First-principles data

AuPd2RhMg4 [R-3m], +2% uniaxial strain along [0001]; HISS+SOC; calculated band-gap energy 0.0 eV
alpha-Ga2O3 [R-3c], -3.6% biaxial strain in the (10-10) plane, other dimensions held; DFT-HSE06; calculated band-gap energy 5.5 eV [experimental value: unstrained Ga2O3 (α, corundum, R-3c): band gap = 5.1 eV]
Sn2AuSb [R-3m]; DFT-r2SCAN; cell volume per atom 26 A^3/atom
PbSnHf4As6 [I-42m]; DFT-r2SCAN; K_0 108 GPa
Hf2CSn MAX phase; DFT-r2SCAN; electronic density of states near the Fermi level (within about 0.2 eV) 0.355 states/eV per atom
NaH2N [P-421m]; r²SCAN+D3(BJ); calculated direct gap E_g,dir 3.250 eV
Rb2InH5 [I4mm]; DFT-HSE06; cell volume per atom 21 A^3/atom
Ba4Bi3SbO10 [P1]; DFT-HSE06; direction-averaged hole mass m_h (harmonic mean) 1.588 mₑ; VRH shear modulus G 22.97 GPa; Young's modulus (Voigt–Reuss–Hill average) 58.20 GPa; Γ-point frequency of the computational cell's topmost phonon branch 659.1 cm⁻¹; mixing energy relative to Ba2Bi2O5 and Ba2Sb2O5 in the P21/c structure -6.577 meV atom⁻¹; ν_VRH 0.267
LaLi2NaP2 [P-3m1]; DFT (LDA); elastic Debye temperature θ_D 453.5 K
NaKSe [P4/nmm]; DFT-PBEsol; C33 37.04 GPa; C44 11.64 GPa; ν_VRH 0.264; speed of sound (longitudinal, polycrystalline) 3.727 km/s; shear sound speed (polycrystalline) 2.110 km/s; elastic Debye temperature θ_D 229.1 K
Y3SiC [Pm-3m], on the lattice of Sc3SiC; WC; calculated band-gap energy 0.0 eV
InSiS3 [P-31m]; BEEF-vdW; cell volume per atom 24 A^3/atom
AlGaNi2 [P4/mmm]; DFT-r2SCAN; K_0 178 GPa
B3 BeSe, +1% biaxial strain in the (001) plane; r²SCAN+rVV10; energy relative to the unstrained structure 1.468 meV atom⁻¹; average in-plane stress (tensile positive) 1.410 GPa
GaNb2C [R3m]; LAK (remark: doubtful: it includes the strain energy of another functional's geometry); formation energy from the elements -0.6 eV per atom
NbAl [Cmcm]; DFT-HSE06; electronic density of states near the Fermi level (within about 0.2 eV) 0.226 states/eV per atom; average Fermi velocity 5.629 10⁵ m/s
Ca4Mg2SbAsBi2 [Cm]; evGW0@r²SCAN; calculated direct gap E_g,dir 1.485 eV
HfNbGe2 [R-3m]; optB88-vdW; formation energy from the elements -0.4 eV per atom
IrSr2 [Fm-3m]; DFT-r2SCAN; C44 9.70 GPa; ν_VRH 0.316; speed of sound (longitudinal, polycrystalline) 3.163 km/s; shear sound speed (polycrystalline) 1.642 km/s; elastic Debye temperature θ_D 173.3 K
ZrTi3B2S2 [P3m1]; optB88-vdW; calculated band-gap energy 0.0 eV
Sn2Ag [Fm-3m]; HISS (remark: doubtful); electronic density of states near the Fermi level (within about 0.2 eV) 0.475 states/eV per atom; average Fermi velocity 11.85 10⁵ m/s
BaSiF6 [Fm-3m]; DFT-PBEsol; cell volume per atom 19 A^3/atom [experimental value: BaSiF6 (R-3m): volume = 13.08 Å³/atom (diffraction)]
Ag2Pt6B [Fm-3m]; PET-MAD-S 1.6 (machine-learned potential) (remark: without LO-TO splitting); maximum zone-center phonon frequency (no LO-TO splitting) 570 cm⁻¹
Y3CuN [Pm-3m]; DFT-HSE06; electronic density of states near the Fermi level (within about 0.2 eV) 1.197 states/eV per atom; C11 68.22 GPa; C12 93.81 GPa; C44 29.34 GPa
SnInNb6 [Pm-3], -1% uniaxial strain along [001]; OFR2; electronic density of states near the Fermi level (within about 0.2 eV) 1.491 states/eV per atom
PbMn3 [P63/mmc]; DFT-PBEsol; shear sound speed (polycrystalline) 2.316 km/s; elastic Debye temperature θ_D 319.6 K
FeSbAs [Pmn21]; HSE12; calculated direct gap E_g,dir 1.870 eV
Hf3Zn2Ga [P4/mmm]; DFT-PBEsol; K_0 121 GPa
OsNbP [F-43m]; revTPSS; cell volume per atom 17 A^3/atom
Mn2La2O3Te2 [I4/mmm], -1.6% biaxial strain in the (100) plane; DFT-HSE06 (remark: without LO-TO splitting); maximum zone-center phonon frequency (no LO-TO splitting) 447 cm⁻¹
Sn2Ir2Cd [P-3m1], +1% biaxial strain in the (0001) plane; SCAN; electronic density of states near the Fermi level (within about 0.2 eV) 0.377 states/eV per atom; energy relative to the unstrained structure 2.299 meV atom⁻¹; average in-plane stress (tensile positive) 2.088 GPa
Ni3CoFe2 [P2/m], on the lattice of Fe2CoPt3; DFT-PBEsol; magnetic moment 1.6 Bohr magnetons per atom